Calculated properties

Q: What does r²SCAN give for an interstitial H atom (H_i) in Ga3Co7 in C2/m, monoclinic?
A: The binding energy Eb of one inserted H atom is -0.51 eV, the relaxation volume of one H interstitial is 2.1 Å^3, the net spin moment change of the simulation cell after inserting one hydrogen atom is -0.72 μ_B and the decrease in total magnetic moment on adding one H atom is 0.72 μ_B.

Task: estimate the HSE06, as a correction to r2SCAN+rVV10 result for the zircon VScO4 (110) surface (atoms: as cut, against: InP).
Answer: ionisation energy calculated with HSE06 8.77 eV and HSE06 electron affinity 4.60 eV

Q: What does r2SCAN+D4 give for Ta3Te2 in P-3m1, trigonal?
A: The net magnetization is 0.00 μB/atom.

Task: estimate the the study of a defect in DD-RSH-CAM (with r2SCAN+rVV10's lattice and size correction) result for Hg on Si's site in Ag2HgSiTe3Se in Cm.
Answer: defect acceptor level above the VBM (DD-RSH-CAM) 0.13 eV and DD-RSH-CAM energy separation between the deepest defect level and the nearer of the VBM and CBM 0.45 eV

Task: estimate the r²SCAN result for RhNi2Zr in Cmcm, orthorhombic.
Answer: V/N 13.7 Å3/atom

Q: What does r2SCAN+rVV10 give for Ga3Fe in P42/mnm, tetragonal?
A: The crystal elongation from the Wulff construction is 1, the particle flatness (Wulff model) is 1.042, the ⟨γ⟩_Wulff is 1.71 J m⁻², the E_f of a 5 nm nanoparticle is 0.099 eV per atom and the sphericity Ψ of the equilibrium particle shape is 0.94.

Q: What does r2SCAN+rVV10 give for LaSbS3 in Pnma, orthorhombic?
A: The theoretical density is 5.09 g cm⁻³, the decomposition energy ΔEd (compound minus competing phases) is 27 meV per atom and the cohesive energy of the solid is 4.65 eV per atom.

Task: estimate the HSE06 result for zircon-type ScPO4 in I41/amd.
Answer: computed lowest direct bandgap 6.99 eV

Q: What does r²SCAN give for In3HfMg2 in P4/mmm, tetragonal?
A: The V/N is 22.1 Å3/atom.

Q: What does r²SCAN give for InPd8Sb2 in C2/m, monoclinic?
A: The theoretical density is 10.91 g cm⁻³, the decomposition energy ΔEd (compound minus competing phases) is 43 meV per atom, the cohesive energy of the solid is 4.10 eV per atom and the density of states at the Fermi level is 0.37 per eV per atom.

Task: estimate the r²SCAN result for GaY3C in Pm-3m, cubic.
Answer: bulk modulus B 84 GPa

Q: What does HSE06 give for defect chalcopyrite SnHg2Se4 in I-4, tetragonal?
A: The V/N is 29.2 Å3/atom.
In experiments on it, the volume is 27.55 Å³/atom (diffraction).

Q: What does r²SCAN give for ZnMn3C in Pm-3m, cubic (remark: the magnetic order is undecided)?
A: The absolute value of the spin polarization at EF is 13 % and the E(lowest non-FM order) − E(FM) is 2 meV per magnetic atom.

Q: What does r²SCAN give for Cu3Ir in Pnma, orthorhombic?
A: The formation energy is 0.03 eV per atom.

Q: What does r²SCAN give for Mg7BiAg16O32 in I-4, tetragonal?
A: The formation energy is -0.82 eV per atom.

Q: What does the study of adsorption in HSE06+D4 (starting from r2SCAN's structures) give for the MgGeTeO6 (0001) surface in P-31c, trigonal?
A: The H adsorption energy (HSE06+D4) is 0.55 eV.

Task: estimate the GGA-PBEsol result for NiMo2B2 in Immm, orthorhombic.
Answer: net magnetization 0.00 μB/atom

Task: estimate the HSE06 result for stannite CdCu2GeSe4 in I-42m, tetragonal.
Answer: computed energy band gap 0.93 eV
Measurements on it find a band gap of 1.14 eV (powder, external quantum efficiency edge).

Task: estimate the r2SCAN+U result for ScMo7(P2O7)8 in P-1 (remark: the magnetic order is undecided).
Answer: maximum on-site magnetic moment 1.16 μ_B, magnetization 0.14 T and E(lowest non-FM order) − E(FM) 0.0 meV per magnetic atom

Task: estimate the r2SCAN+rVV10 result for Nb3As in P42/n, tetragonal.
Answer: V/N 17.2 Å3/atom
Experiment gives it a volume of 17.22 Å³/atom (diffraction).

Q: What does r2SCAN+D4 give for Ta2HfSe6 in C2/m, monoclinic?
A: The energy barrier for interlayer sliding is 2.20 meV/Å^2 and the sliding barrier ΔE_slide (larger value if there are two inequivalent gaps) is 2.20 meV/Å^2.

Task: estimate the r²SCAN result for the AlSr3O4F (101) surface in I4/mcm, tetragonal (remark: may be polar).
Answer: surface energy per unit area 1.52 J m⁻²

Q: What does r2SCAN+rVV10 give for La2C in R-3m, rhombohedral?
A: The V/N is 27.6 Å3/atom.

Q: What does RPBE give for the Ni2CaSi2 (001) surface in I4/mmm, tetragonal (slab: large)?
A: The DFT (RPBE) adsorption energy for C* is 2.58 eV.